Simulation summary

a (010)-oriented CdPdO3 surface [Cc] (slab thickness = 7.1 Å) was studied in SevenNet-l3i5+D3(BJ) (machine-learned potential), where its specific surface energy equals 0.56 J/m².
Within GGA-PBEsol, a neutral P vacancy (site 2 of 2) in In4P3As [I-42m] (32-atom supercell, elemental reference states) (remark: doubtful) is found to have a ΔEf of 2.43 eV.
a (010)-oriented SnSiO4 surface [Cmmm] (slab thickness = 13.0 Å) was studied in GGA-PBE, where its IP equals 7.28 eV.
Within GGA-PBE, a neutral Ti vacancy in Ni4TaTi [F-43m] (24-atom supercell) (remark: doubtful) is found to have a net magnetic moment of the simulation cell (spin only) of 0.001 μB and a largest on-site spin moment of 0.000 μB.
In the lab, PbS (Fm-3m) shows a smallest direct gap of 0.41 eV (rocksalt, 300 K). Within r2SCAN meta-GGA, rock-salt lead sulfide is found to have a theoretical Eg (direct) of 0.751 eV.
Within PBE+D3(BJ), Pt-site Rh in PtSeTe [P3m1] (substitution level 1/9) is found to have an energy of substitution of -0.26 eV.
A neutral O vacancy (next to 1 Ir and 2 Rh) in IrRhO4 [Cmmm] (24-atom supercell) was studied in revPBE, where its electronic DOS in a window of about ±0.4 eV centered on the Fermi energy equals 0.556 states/eV per atom.
Within GGA-PBEsol, W2MoHf3N6 [P3] (remark: doubtful: it includes the strain energy of another functional's geometry) is found to have a formation enthalpy of -1.20 eV per atom.
Within GGA-PBEsol, a (11-20)-oriented Ge3Si surface [R3m] (7.9 Å layer with hydrogen surface passivation) is found to have a γ (relative to bulk and molecular H2) of 0.316 J/m².
Within GGA-PBE, Au2LaSi2 [I4/mmm] is found to have an electronic DOS in a window of about ±0.4 eV centered on the Fermi energy of 0.290 states/eV per atom.
a (0001)-oriented PtIr3 surface [P63/mmc] (slab thickness = 4.5 Å) was studied in r2SCAN meta-GGA, where its electronic DOS in a window of about ±0.2 eV centered on the Fermi energy equals 1.187 states/eV per atom.
a (010)-oriented SnSi2N4 surface [P21/m] (slab thickness = 4.6 Å) was studied in r2SCAN meta-GGA, where its E_vac − E_CBM equals 5.63 eV.
Within GGA-PBE, a film, in (010) orientation, of Ru4Nb3Ta (thickness: approx. 12 Å, indexing: ordered cell, substitution: W for outermost Nb) is found to have a theoretical band gap of 0.00 eV.
C-site B (site 2 of 2) in Pb3C2Ge [P3m1] (x_B = 25%) was studied in r2SCAN meta-GGA, where its electronic DOS in a window of about ±0.4 eV centered on the Fermi energy equals 0.218 states/eV per atom.
Experiment gives BN (P-6m2) an optical gap of 5.83 eV (film, 1 layer, UV-vis absorption). Within rev-vdW-DF2, a sheet of BN [P-6m2] (1 layer) is found to have a theoretical band gap of 4.29 eV.
Ca substituting for Na in NaLi2H3 [P-3m1] (1 in 9) was studied in TASK, where its net magnetic moment of the simulation cell (spin only) equals 1 μB and its largest on-site spin moment equals 0.177 μB.
Within revPBE, a (111) film of Al (about 9 Å thick) is found to have an electronic DOS in a window of about ±0.2 eV centered on the Fermi energy of 0.452 states/eV per atom.
A neutral Si-on-Co antisite (6-fold site) in Co7Zr4Si6 [Im-3m] (34-atom supercell) was studied in SCAN, where its electronic DOS in a window of about ±0.4 eV centered on the Fermi energy equals 0.618 states/eV per atom.
NiPt5V2Si8 [Pm] was studied in DFT-LDA, where its magnetic moment equals 0.03 μB/atom.
A neutral As-on-Sb antisite in Al2AsSb [R3m] (28-atom cell, from the pure elements) was studied in GGA-PBE, where its ΔEf equals -0.73 eV.
Within PET-OMAD-S (machine-learned potential), a (100)-oriented sodium zinc antimonide surface [P4/nmm] (slab thickness = 11.2 Å) is found to have a specific surface energy of 0.42 J/m².
Within DFT-LDA, a 2D sheet of GaInS2 [P63mc] (1-layer) (remark: doubtful) is found to have an E_vac − E_CBM of 4.91 eV.
In the lab, AlP (F-43m) shows a band gap of 2.42 eV (cubic). zinc-blende AlP [F-43m] was studied in HSEsol, where its theoretical band gap equals 2.24 eV.
Within LAK, a neutral Hf vacancy in C49 hafnium disilicide (Hf-rich limit, 30-atom supercell) (remark: doubtful: it includes the strain energy of another functional's geometry) is found to have a ΔEf of 2.88 eV.
Experimentally, HAlO2 (boehmite, Cmcm) has a mean surface energy of 0.5 J/m² (surface enthalpy). The (010) surface of diaspore (HAlO2) [Pnma] (5.7 Å film) was studied in WC (remark: doubtful: it includes the strain energy of another functional's geometry), where its specific surface energy equals 1.89 J/m².
a (11-20)-oriented Ti4C3N surface [R-3m] (slab thickness = 6.0 Å) was studied in GGA-PBEsol, where its mean nearest-neighbour distance equals 1.996 Å, its extent of the slab's atomic coordinates along the surface normal equals 4.502 Å and its shortest interatomic contact equals 1.968 Å.
Within HSE06 hybrid DFT, a 2D sheet of Sn2S3Se [Pm] (N = 4 layers) is found to have an E_vac − E_CBM of 5.35 eV.
SrGeTeS6 [P312] was studied in GGA-PBE, where its formation enthalpy equals -0.35 eV per atom.
Within GGA-PBEsol, Mo-site Nb in MoWTaN3 [R3] (substitution level 1/4) is found to have an electronic DOS in a window of about ±0.4 eV centered on the Fermi energy of 0.433 states/eV per atom.
Ga-site Hg in FeSi-type GaPt (substitution level 1/16) was studied in MACE-MPA-0 (machine-learned potential), where its energy of substitution equals 1.70 eV.
Within GGA-PBE, a (111)-oriented Sr3Ca surface [Pm-3m] (slab thickness = 10.2 Å) is found to have a specific surface energy of 0.36 J/m².
Within GGA-PBEsol, Al4GaSb5 [R3m] is found to have a bulk modulus K of 53 GPa.